Simulation summary

- 1T-SnSe2 (P-3m1), +2% biaxial strain in the (0001) plane: vdW-DF (remark: doubtful: the gap is so narrow that the bands may be crossed or inverted) theoretical Eg 0.14 eV; vs measured: unstrained SnSe2 (1T layered hexagonal (trigonal), P-3m1): band gap = 1.0 eV (optical absorption)
- PbMgO2 (P4/nmm), +0.8% uniaxial strain along [001]: GW (G₀W₀@PBE) theoretical Eg 2.78 eV
- Co2OS (P-6m2): PBE theoretical Eg 0.00 eV
- α-Al2O3: HSE06@PBE theoretical Eg 7.69 eV; vs measured: band gap = 8.8 eV (α, 300 K)
- Sn2Cu3Ni3 (R3m), at 5 GPa: r2SCAN theoretical Eg 0.00 eV
- PbCdO2, isolated sheet, +1% biaxial strain in its plane: PBE+D3 theoretical Eg 1.62 eV
- NbN (I41md): LDA theoretical Eg 0.19 eV; vs measured: NbN (δ, cubic, Fm-3m): band gap = 0 eV (a metal, no gap)
- V2Mo2S5Se3 (P3m1): PBE+D3(BJ) theoretical Eg 0.00 eV
- Lu2BiLaO6 (Pm): PBE theoretical Eg 3.11 eV
- wurtzite InP (P63mc): LDA theoretical Eg 0.29 eV; vs measured: InP (P63mc): band gap = 1.42 eV (nanostructure, 300 K, photoluminescence)
- GaSe, isolated sheet, on the lattice of GaTe: PBE theoretical Eg 0.43 eV
- Y2GaAlN4 (P2/m): AM05 theoretical Eg 1.00 eV
- SnBr4 (P-43m): GW (G₀W₀@LDA) theoretical Eg 3.93 eV
- ordered In0.5Ga0.5Sb (P3m1): r²SCANh theoretical Eg 0.18 eV; vs measured: In0.5Ga0.5Sb (alloy, F-43m): band gap = 0.34 eV
- SiO2 (P6222): HSE06@PBE theoretical Eg 7.45 eV; vs measured: SiO2 (phase not stated): band gap = 9.0 eV (indirect)
- CdZnS2 (P3m1): AM05 theoretical Eg 1.57 eV
- Mg3Zn2O5 (R-3m): r2SCAN theoretical Eg 2.90 eV
- SnSSe (C2/m), +2% uniaxial strain along [010], other dimensions held: PBEsol0 theoretical Eg 1.84 eV; vs measured: SnSSe (alloy, P-3m1): band gap = 1.59 eV (nanostructure, diffuse reflectance)
- In3AlP4 (Pmmm): LDA theoretical Eg 0.00 eV; vs measured: In3AlP4 (alloy, P63mc): band gap = 2.05 eV (nanostructure, 300 K, cathodoluminescence)
- Co2OF2 (C2/m): rev-vdW-DF2 (remark: doubtful: the gap is so narrow that the bands may be crossed or inverted) theoretical Eg 0.04 eV
- InSbSeTe2, isolated sheet, on the lattice of BiSbSeTe2: WC theoretical Eg 0.54 eV
- Al2GaScO6 (R3): GW (G₀W₀@PBEsol) theoretical Eg 6.25 eV
- BiAlPd4Y4 (P4/m), -1.5% uniaxial strain along [100]: PW91 theoretical Eg 0.00 eV
- Ga2InLuO6 (P-3m1), on the lattice of ScInGa2O6: r2SCAN theoretical Eg 2.65 eV
- NbTa2HfN4 (P-6m2), P-6m2 order with 20% unlike pairs: LDA theoretical Eg 0.00 eV
- ordered Mg0.5Zn0.5Te (R3m), at 0.5 GPa: r²SCAN+D3(BJ) theoretical Eg 1.96 eV
- tetragonal TiPbO3, -2.4% biaxial strain in the (001) plane: GW (G₀W₀@PBE) theoretical Eg 3.38 eV
- BaMoP2O8 (C2/m), +1% biaxial strain in the (001) plane: PBEsol theoretical Eg 0.00 eV
- SnNb3Zr3Sb (R3), +3.38% shear strain between [1-100] and [0001]: PBEsol theoretical Eg 0.00 eV
- zinc-blende AlSb, +1.5% biaxial strain in the (111) plane: PBE0 theoretical Eg 2.21 eV; vs measured: unstrained AlSb (F-43m): band gap = 1.6 eV (300 K)
- TiNbSiGe (Pmmm), at 5 GPa: PBEsol theoretical Eg 0.00 eV
- ordered Ge0.875Sn0.125 (P3m1): WC theoretical Eg 0.00 eV; vs measured: Ge0.875Sn0.125 (alloy, Fd-3m): band gap = 0.49 eV (film, 4 K, photoluminescence peak)